Simulation summary

With PBE+D3(BJ), we obtain for ScGaS3 (P3m1) a static dielectric constant of 12.1. Calculations on Ge5Sn (P3m1) with SevenNet-l3i5 (machine-learned potential) yield a volume of 25.5 Å³/atom. Calculations on Ga3AgSn (R3m) with PET-OMat-S (machine-learned potential) (remark: doubtful: it relaxed to a cell whose proportions differ from the given one's by over 8%; without LO-TO splitting) yield a highest zone-center phonon of 172 cm-1. With PET-OMat-S (machine-learned potential), we obtain for trigonal Se (P3221) a volume of 29.8 Å³/atom. When Se (P3221) is measured, the volume is 26.10 Å³/atom (diffraction). With r²SCAN, we obtain for CoCuIn (P3m1) a density of states within about 0.2 eV of the Fermi level of 0.528 states/eV per atom, a mean Fermi velocity of 4.892 10⁵ m/s, a spin polarisation near the Fermi level of -53.87 % and a largest spin moment on one atom of 1.825 μB. With PET-OMAD-S (machine-learned potential), we obtain for ordered Si0.5Ge0.5 (Pm) ((001) in-plane biaxial strain of +2%, no out-of-plane cell relaxation) an energy relative to the unstrained cell of 9.596 meV/atom and a mean in-plane stress, positive in tension of 3.477 GPa. With HSEsol, we obtain for a free-standing 2D crystal of ordered VS1.5Se0.5 (ε_biax = +1% in plane) (remark: doubtful: the run may have ended in a false, metastable or unconverged electronic or spin state) a computed band gap of 0.82 eV. With GGA-PBE, we obtain for Sr2RuNbO6 (I4/m) (+0.75% biaxial strain in the (001) plane) a strain normal to the (001) plane of -0.497 %. Calculations on Al5Eu3Gd2 (Pmmn) with PBE+U yield a computed gap between filled and empty bands at the mesh's k-points, which can be wider than the band gap (0 if under 0.1 eV) of 0.00 eV. Calculations on ordered Sn0.5Ge0.25Si0.25 (Pmm2) (under biaxial strain of +1% in the (001) plane) with LDA yield a volume of 27.2 Å³/atom. Calculations on TiSi2O6 (C2) (-1% biaxial strain in the (001) plane) with GLLB-SC (remark: doubtful) yield an electron effective mass of 9.06 m_e. With GGA-PBEsol, we obtain for NiPtRu2 (P4mm) (under biaxial strain of +2.4% in the (001) plane) a computed band gap of 0.00 eV. Calculations on CrMoN2 (P-3m1) (-1.5% biaxial strain in the (11-20) plane) with optB88-vdW (remark: doubtful) yield a density of states within about 0.2 eV of the Fermi level of 0.663 states/eV per atom and a mean Fermi velocity of 4.399 10⁵ m/s. Calculations on Mo4NbP6Ta (Cm) (under biaxial strain of -3% in the (100) plane) with GGA-PBEsol yield an energy relative to the unstrained cell of 35.92 meV/atom and a mean in-plane stress, positive in tension of -13.29 GPa. With LDA, we obtain for ordered Sc0.5In0.5N (R-3m) an electron effective mass of 0.69 m_e. With GGA-PBEsol, we obtain for AlLiO2 (P41212) (under biaxial strain of -0.8% in the (001) plane) a static dielectric constant of 6.1. With r²SCAN, we obtain for Gd2SeTe (R-3m) (remark: doubtful: it includes the strain energy of another functional's geometry) a formation energy of -1.78 eV/atom. Calculations on HfS4V (C2/m) (AFM, alternating (110) planes) with PBE+D3(BJ) yield a volume of 18.8 Å³/atom. With EAM (force field), we obtain for ordered W0.75Mo0.25 (R-3m) (under biaxial strain of +2.4% in the (11-20) plane) an energy relative to the unstrained cell of 27.98 meV/atom and a mean in-plane stress, positive in tension of 11.21 GPa. With GGA-PBE, we obtain for Ge2PbSi (Pmm2) (ε = +4.5% along [100], all other strain components zero) a mean distance to the nearest neighbour of 2.594 Å, a shortest distance from Pb to its first shell of neighbours of 2.703 Å and a longest distance from Pb to its first shell of neighbours of 2.765 Å. With GGA-PBE, we obtain for Ge3N4O2Si (P1) (uniaxial [010] strain of -0.8%) an energy relative to the unstrained cell of 0.425 meV/atom and a uniaxial stress, positive in tension of -1.207 GPa. Calculations on AlSnSr (P-6m2) with BLYP yield a computed band gap of 0.00 eV. Calculations on IrO4Ru (Cmmm) (under biaxial strain of -0.8% in the (010) plane) with LDA yield a volume of 10.1 Å³/atom. With GGA-PBE, we obtain for AuGa3 (Fm-3m) a formation energy of -0.06 eV/atom. With GGA-PBE, we obtain for Ga2InO6Sc (Cm) (under biaxial strain of +3% in the (001) plane) (remark: doubtful) a hole mass (harmonic mean over directions) of 3.903 m_e. Calculations on AlGaO6Sc2 (Cm) with SevenNet-0 (machine-learned potential) (remark: without LO-TO splitting) yield a highest zone-center phonon of 733 cm-1. With GGA-PBEsol, we obtain for C3N4Ti7 (I4mm) (under biaxial strain of +3% in the (001) plane) a volume of 10.0 Å³/atom. With LDA, we obtain for HgGeF6 (P4/mmm) a density of states within about 0.2 eV of the Fermi level of 0.100 states/eV per atom. Calculations on CaO6RuSrZr (Pmmm) with SevenNet-0 (machine-learned potential) yield a formation energy of -2.43 eV/atom. Calculations on N2OSi2 (Cmc21) ((010) in-plane biaxial strain of -3%, no out-of-plane cell relaxation) with GGA-PBEsol yield an energy relative to the unstrained cell of 22.06 meV/atom and a mean in-plane stress, positive in tension of -9.893 GPa. Calculations on AgCuO (Cmme) with GGA-PBEsol (remark: without LO-TO splitting) yield a highest zone-center phonon of 677 cm-1. Calculations on Mo4S4SeTe3 (Cm) ((100) in-plane biaxial strain of +1.6%, no out-of-plane cell relaxation) with PBE+D3(BJ) yield a mean distance to the nearest neighbour of 2.502 Å, a shortest distance from Te to its first shell of neighbours of 2.695 Å and a longest distance from Te to its first shell of neighbours of 2.719 Å.